| Formula | Symmetry | Case | Method | Result | lab value |
|---|---|---|---|---|---|
| w-BN | - | (11-20) in-plane biaxial strain of +1%, no out-of-plane cell relaxation | HSE | calculated band gap 6.6 eV | unstrained BN (hexagonal (α-BN), P63/mmc): band gap = 6.0 eV (approximate) |
| SrCaCdGa | F-43m | - | r²SCAN | electron-phonon coupling constant λ 0.684; electrons' mean free path at 300 K 5.409 nm | - |
| GaAl4N2As3 | I-4m2 | at the lattice parameters of GaAl4N2P3 | HSE | calculated band gap 0.0 eV | - |
| VAu4 | C2/m | - | GGA-PBEsol | density of states within about 0.4 eV of the Fermi level 0.763 states/eV per atom; highest zone-centre vibration of the computed cell 200.0 cm⁻¹; largest spin moment on one atom 2.022 μB | VAu4 (I4/m): ordered moment = 1 μB (for V, pulsed-field magnetization) |
| YTi2Rh3 | P4/mmm | on the lattice of YHf2Rh3 | r²SCAN | mean distance to the nearest neighbour 2.772 Å; mean distance from the Ti site to its 8 nearest neighbours 2.728 Å | - |
| Ca2SSe | R-3m | uniaxial ε_[0001] = +1.5%, ε_⊥ = 0 | DFT-LDA | calculated band gap 1.9 eV | - |
| Mg2Zn3S2Se3 | R3m | - | PET-OMat-S (machine-learned potential) | bulk modulus 54 GPa | - |
| BaInAlGe2 | P3m1 | - | rev-vdW-DF2+U | density of states within about 0.2 eV of the Fermi level 0.128 states/eV per atom | - |